First-principles data

Calculations on ordered BaGa0.5Al3.5 (P-4m2) with PBEsol yield a lowest optical phonon at the zone centre (negative if imaginary) of 48.49 cm⁻¹, a resistivity from phonons at 300 K (in the basal plane) of 19.96 μΩ cm, a resistivity from phonons at 300 K (along c) of 69.19 μΩ cm, an electron-phonon coupling constant λ of 0.278 and an electrons' mean free path at 300 K of 11.08 nm.

With PBEsol+U, we obtain for ordered Mg0.2Zn0.8O (I-4m2) a volume of 10.9 Å³ per atom.

Calculations on Bi2CrAlO6 (R3) (fixed Bi2CrGaO6 cell) with SevenNet-l3i5 (machine-learned potential) yield a lowest optical phonon at the zone centre (negative if imaginary) of 73.66 cm⁻¹.

Calculations on ordered Cs1.5Rb0.5AuP (Pm) with r2SCAN (remark: doubtful) yield a mean electronic relative permittivity of 6.180 and a long-wavelength refractive index (mean over directions) of 2.486.

Calculations on Ba3Be3AsP2H3 (R3) with PET-OMAD-S (machine-learned potential) yield a transverse speed of sound in a polycrystal of 3.093 km/s and an elastic Debye temperature of 394.2 K.

Calculations on M'-yttrium tantalate (-2% equibiaxial strain in (100)) with CAM-B3LYP yield a calculated smallest direct gap of 9.298 eV. In the lab, unstrained YTaO4 (C2/c) shows an optical gap of 5.0 eV (single crystal, absorption edge from Tauc plots of polarized transmittance).

Calculations on Pb4HgS3Se2 (R3m) with HSE06 yield a calculated band gap of 1.09 eV.

Calculations on BaRaCaSeO6 (F-43m) with PET-MAD-S 1.6 (machine-learned potential) (remark: without LO-TO splitting) yield a top optical phonon of 680 cm⁻¹.

With PET-MAD-S 1.6 (machine-learned potential), we obtain for In6N2P2SbAs (P1) a shear modulus (Hill average) of 32.02 GPa, a Young's modulus (Hill average) of 83.93 GPa, a Poisson's ratio (Hill average) of 0.311, a Vickers hardness (empirical estimate) of 4.835 GPa, a longitudinal speed of sound in a polycrystal of 4.494 km/s and a transverse speed of sound in a polycrystal of 2.356 km/s.

Calculations on BeCd3Se2Te2 (Cmm2) with PBEsol yield a transverse speed of sound in a polycrystal of 1.822 km/s and an elastic Debye temperature of 201.2 K.

With LDA, we obtain for LiAgCu (Imm2) (remark: doubtful) a mean Fermi velocity of 9.285 10⁵ m/s.

Calculations on rhombohedral potassium niobium oxide (R3m) (-1% equibiaxial strain in (0001)) with LDA yield a mean electronic relative permittivity of 5.423, a long-wavelength refractive index (mean over directions) of 2.329 and a birefringence (extraordinary less ordinary index) of -0.084. In the lab, unstrained KNbO3 (Amm2) shows an electronic permittivity of 4.69 and a refractive index of 2.3. In the lab, unstrained KNbO3 (orthorhombic, Amm2) shows a size of the birefringence of 0.1789 (single crystal, at 532 nm).